Calculated properties

crystal  space group  system  functional  remark  result  experimental value
cubic Co₃Ni  Pm3̄m  -  PET-OMat-S (machine-learned potential)  -  atomic volume 10.8 Å^3/atom  -
WTeO6  P4mm  -  PBEsol  -  bulk elastic modulus 203 GPa  -
trigonal TaNbC  P3m1  P3m1 order with 17% unlike pairs  MS2  doubtful: it includes the strain energy of another functional's geometry  ΔE_f -0.57 eV/atom  -
InAlO3  R3c  -  PBEsol  -  hole effective mass m_h* harmonically averaged over directions 2.713 mₑ; G_VRH 101.3 GPa; Hill-averaged Young's modulus 256.2 GPa; single-crystal elastic constant C11 375.1 GPa; single-crystal elastic constant C12 155.4 GPa  -
trigonal PdNi₂  P3̄m1  -  PBEsol  doubtful  spin polarization near E_F -76.51 %  -
tetragonal ordered Sn₀.₅Ge₀.₅As  I4̄2d  -  AM05  -  ΔE_f 0.14 eV/atom  -
cubic HgSO₄  F4̄3m  at 8 GPa  HSE06@PBE  -  calculated bandgap 4.53 eV  HgSO4 (Pmn21) at ambient pressure: band gap = 4.13 eV (298 K, UV-Vis-NIR transmittance)
hexagonal ordered W₀.₇₅Mo₀.₂₅S₂  P6̄m2  -  HSE06  -  calculated bandgap 1.37 eV  W0.75Mo0.25S2 (alloy, P63/mmc): band gap = 2.27 eV (1 layer, 300 K, scanning tunnelling spectroscopy)
rhombohedral ScIn₂GaO₆  R3̄  R-3 order with 100% unlike pairs  PBE  -  density 6.022 g/cc; ⟨d_NN⟩ 2.053 Å; unit cell dimension a 5.392 Å; c 28.94 Å  -
orthorhombic PtNiSi₂  Pmc2₁  -  PBE  -  atomic volume 13.8 Å^3/atom  -
TiPdGe  P4/nmm  -  PBEsol  -  unit cell dimension a 3.740 Å; c 6.661 Å; density 8.087 g/cc; ⟨d_NN⟩ 2.564 Å  -
monoclinic ordered GaP₀.₂₅As₀.₅Sb₀.₂₅  Cm  -  PBE  -  ΔE_f -0.29 eV/atom  -
Mg3ZnO4  C2/m  -  MACE-MPA-0 (machine-learned potential)  -  atomic volume 9.8 Å^3/atom  -
trigonal Al₂PBi  P3m1  +1.6% biaxial strain in the (11-20) plane  PBEsol  -  strain perpendicular to the (112̄0) plane -1.187 %  -
SnGeSi4N8  Pm  -  GFN1-xTB (tight binding)  -  calculated bandgap 1.67 eV  -
rhombohedral Sc₄Al₃N₇  R3̄m  +2% biaxial strain in the (0001) plane  r2SCAN  -  unit cell dimension a 3.119 Å; c 51.94 Å; density 4.085 g/cc; ⟨d_NN⟩ 2.169 Å; shortest bond length from Al to its first coordination sphere 2.119 Å; longest Al–neighbour distance in the first coordination sphere 2.138 Å  -
cubic Ba₂ZnTeO₆  Fm3̄m  -  PET-OMat-S (machine-learned potential)  -  atomic volume 14.1 Å^3/atom  -
rhombohedral AgCuTa₂O₆  R32  +1% uniaxial strain along [0001]  optB86b-vdW  -  calculated minimum direct band gap 0.822 eV  -
tetragonal CsMn₂P₂  I4/mmm  -1.5% biaxial strain in the (110) plane  PET-OMat-S (machine-learned potential)  -  atomic volume 21.1 Å^3/atom  unstrained CsMn2P2 (I4/mmm): volume = 23.87 Å³/atom (diffraction)
monoclinic Sc₃AlO₆  Cm  +1.6% uniaxial strain along [010]  PBE  -  strain-induced change in total energy 2.157 meV/atom; uniaxial stress σ (positive in tension) 3.944 GPa  -
rhombohedral NiPtF₆  R3̄  -  revPBE  -  maximum local spin moment 1.638 Bohr magnetons  -
trigonal Pb₆SSe₂Te₃  P3m1  -  rev-vdW-DF2  -  hole effective mass m_h* harmonically averaged over directions 0.603 mₑ  -
TaNbS5  Amm2  -  PBEsol  -  ΔE_f -0.64 eV/atom  -
tetragonal Sr₂AlNbO₆  P4/mmm  -  LDA  doubtful: it includes the strain energy of another functional's geometry  ΔE_f -3.46 eV/atom  -
orthorhombic Cu₃Se₂  Cmm2  -1.2% biaxial strain in the (001) plane  PBE  doubtful: it relaxed to a cell whose proportions differ from the given one's by over 8%  D(E) averaged from about 0.2 eV below to about 0.2 eV above E_F 0.843 states/eV per atom; strain-induced change in total energy 1.151 meV/atom; direction-averaged in-plane stress σ_ip (positive for tension) -0.806 GPa  -
orthorhombic SrPtZn  Ima2  +0.8% biaxial strain in the (001) plane  PBE  -  D(E) averaged from about 0.2 eV below to about 0.2 eV above E_F 0.423 states/eV per atom; strain-induced change in total energy 0.728 meV/atom; direction-averaged in-plane stress σ_ip (positive for tension) 0.850 GPa  -
rhombohedral Zr₂Ni₈AgGa  R3m  -2% biaxial strain in the (0001) plane  PBE  -  atomic volume 12.9 Å^3/atom  -
BiSbTe3  -  sheet  PBEsol  -  ionization potential 5.16 eV  -
orthorhombic Sn₂SbVO₆  Amm2  -  rev-vdW-DF2  doubtful  effective mass of electrons 0.41 mₑ  -
rock-salt GeSe  -  -  PBE+SOC  -  aggregate compressional wave velocity V_P 4.588 km s⁻¹; transverse sound velocity v_t of the polycrystalline aggregate 2.802 km s⁻¹; elastic Debye temperature θ_D 325.2 K  -
SnSSe  -  nanosheet  PW91  doubtful  E_vac − E_CBM 5.27 eV  -
tetragonal NdSn₂Pb  P4/mmm  -  PET-OMat-S (machine-learned potential)  -  ΔE_f -0.45 eV/atom  -